Simulation summary

[HISS+SOC] Cd₄AtCl₇ [P1, triclinic]: calculated band gap = 3.40 eV
[DFT-PBEsol] LiBaSb [P4/nmm, tetragonal]: volume = 29.9 Å³/atom [expt.: LiBaSb (P63/mmc): volume = 31.22 Å³/atom (293 K, diffraction)]
[r²SCAN+SOC] Ga₅NAs₄ [Imm2, orthorhombic], neutral vacant As site (site 2 of 2), supercell of 30 atoms: density of states within about 0.4 eV of the Fermi level = 0.109 states/eV per atom
[DFT (LDA)] Cs₃Tl₂GaO₆ [C2/m, monoclinic]: electron effective mass = 0.27 m_e
[PBEsol+DMFT] Mn₅Fe₂ [C2/c, monoclinic]: largest lasting moment of a d shell in the paramagnet = 0.376 μB, largest instantaneous moment of a d shell = 2.067 μB, mass enhancement of the quasiparticles = 1.485
[r²SCAN+rVV10+SOC] Ag3SbSe3 [R-3], P substituting for Sb, 1 in 4 (remark: doubtful: it includes the strain energy of another functional's geometry): substitution energy = 1.37 eV
[PET-MAD-S 1.6 (machine-learned potential)] FrYO2 [P63/mmc]: volume = 19.6 Å³/atom
[DFT (LDA)] HgZn₄STe₄ [Imm2, orthorhombic]: electron effective mass = 0.06 m_e